Within HSE06, a (112̄0)-oriented hexagonal InN surface (slab thickness = 7.1 Å) is found to have a calculated minimum direct band gap of 1.425 eV. When bulk InN (P63mc) is measured, the band gap is 0.7 eV (photoluminescence). InBNSb in P3m1 was studied in PET-OMAD-S (machine-learned potential), where its lowest optical phonon frequency at Γ (imaginary shown as negative) equals 67.70 cm-1. A (100)-cut slab of TiMoSi₂ (around 8 Å in thickness, indices relative to the ordered structure's axes, outermost Ti exchanged for Hf) was studied in PBE, where its DOS within ~0.2 eV of EF equals 0.618 states/eV per atom. A 2D sheet of Mo₂S₃Se in Pm (2L) was studied in r2SCAN+D3(BJ), where its hole effective mass (harmonic mean over directions) equals 1.188 mₑ. Within r2SCAN, a (112̄0)-oriented wurtzite SiGe surface in P6₃mc (hydrogen-terminated film, 3.9 Å thick) is found to have a valence band maximum below the vacuum level of 5.69 eV. a (110)-oriented Na₂LiGaAs₂ surface in Cmce (slab thickness = 4.6 Å) was studied in LDA (remark: doubtful: it includes the strain energy of another functional's geometry), where its surface energy σ equals 0.66 J m⁻². Neutral Se on the Te site (Se_Te) (next to 1 Se and 1 Te) in TeSe in P2 (Se-rich limit, 24-atom supercell) was studied in r2SCAN+D3(BJ), where its ΔEf equals -0.02 eV. B2Al2AsPSb2 in R3m was studied in MACE-MPA-0 (machine-learned potential), where its ΔEf equals -0.02 eV/atom. a (100)-oriented In₂GaN₃ surface in Cmc2₁ (slab thickness = 10.4 Å) was studied in PBE, where its surface energy σ equals 1.37 J m⁻². a (001)-oriented rutile SnO₂ surface (slab thickness = 6.4 Å) was studied in SevenNet-l3i5 (machine-learned potential), where its surface energy σ equals 1.61 J m⁻². Within PBE, a (112̄0)-oriented Ga₂SbBi surface in R3m (slab thickness = 6.7 Å) is found to have a calculated energy band gap of 0.00 eV. Within PBEsol, a (100)-cut slab of AlCu (thickness of about 11 Å, with substitution of the outermost Al by Sn) is found to have a mean distance to the closest neighbouring atom of 2.523 Å, a thickness between the outermost atoms of 10.82 Å and a distance from a substituent to the closest unsubstituted atom of the slab of 2.623 Å. a (100)-oriented In₃Ga₂P₃As₂ surface in Imm2 (slab thickness = 8.3 Å) was studied in PBE, where its EA equals 3.98 eV. Within PBE, a neutral Pt-on-Ru antisite in Ru2Pt in Immm (27-atom cell) is found to have a DOS within ~0.4 eV of EF of 0.955 states/eV per atom. Within PET-OMat-S (machine-learned potential), Si₆GeC₅ in Cm is found to have a ΔEf of 0.24 eV/atom. 2H-MoTe₂ was studied in rVV10, where its a-axis lattice constant equals 3.598 Å and its c equals 14.22 Å. Experiment gives it a = 3.51, c = 14 Å (C7). a (101̄0)-oriented Re₃Co surface in P6₃/mmc (slab thickness = 9.2 Å) was studied in r2SCAN+rVV10, where its electron work function equals 4.82 eV. TiVSi4 in F222 was studied in PBEsol, where its DOS within ~0.4 eV of EF equals 0.351 states/eV per atom. A P substitutional on Si (P_Si) (next to 4 Si) in Sn₂GeSi₅ in R3m (1-in-20 replacement) was studied in LAK (remark: doubtful: it includes the strain energy of another functional's geometry), where its ΔE_sub equals 0.65 eV. Within PBEsol, a (100)-oriented Hf₂CSi surface in Pmn2₁ (slab thickness = 6.4 Å) is found to have a surface energy σ of 2.32 J m⁻². Within PBEsol, the (11-20) surface of GaBSb2 in R3m (8.0 Å film) is found to have a valence band maximum below the vacuum level of 4.67 eV. The (11-20) surface of Hg in P6/mmm (14.0 Å film) was studied in PBEsol, where its DOS within ~0.2 eV of EF equals 0.190 states/eV per atom. Within PET-OMAD-S (machine-learned potential), a (101̄0)-oriented TaMo₃N₄ surface in P3̄m1 (slab thickness = 9.9 Å) is found to have a surface energy σ of 1.90 J m⁻². A neutral Ta-site vacancy (V_Ta) (site 1 of 3) in TaNbC₂ in P3 (36-atom supercell, referenced to the pure elements) was studied in PBEsol, where its ΔEf equals 6.75 eV. Within PBEsol, TaNbW2Si8 in P-1 is found to have an isotropic aggregate VP of 7.101 km s⁻¹, a shear sound speed (polycrystalline) of 4.438 km s⁻¹ and a Debye temperature ΘD from the average sound velocity of 605.8 K. a (112̄0)-oriented EuGe2-type CaSi₂ surface (slab thickness = 15.5 Å) was studied in PET-OMAD-S (machine-learned potential), where its surface energy σ equals 0.75 J m⁻². Within LDA, Zr₁₀Sn₇ in P3̄1m is found to have a DOS within ~0.4 eV of EF of 0.658 states/eV per atom. Within PBE, the (100) surface of LaMnFeGe2 in I-4m2 (6.2 Å film) is found to have a DOS within ~0.2 eV of EF of 0.727 states/eV per atom and a largest single-site spin moment (m_max) of 2.958 μB. a (110)-oriented Cs₂CaZnBr₆ surface in Fm3̄m (slab thickness = 15.7 Å) was studied in PBE, where its mean distance to the closest neighbouring atom equals 2.839 Å, its geometric slab thickness excluding atomic radii equals 16.50 Å and its min. internuclear distance equals 2.274 Å. A 2D sheet of In₂TeSe in Pmn2₁ (1 ML) was studied in HSEsol, where its EA equals 4.05 eV. Within PBE, the (11-20) surface of C7Si in P3m1 (6.6 Å film) is found to have an electron work function of 5.06 eV. a (101̄0)-oriented wurtzite GaP surface in P6₃mc (slab thickness = 10.1 Å) was studied in HSE06@PBE, where its calculated energy band gap equals 2.17 eV. Measurements on GaP (P63mc) find a band gap of 2.19 eV (nanostructure, film, 10 K, photoluminescence excitation).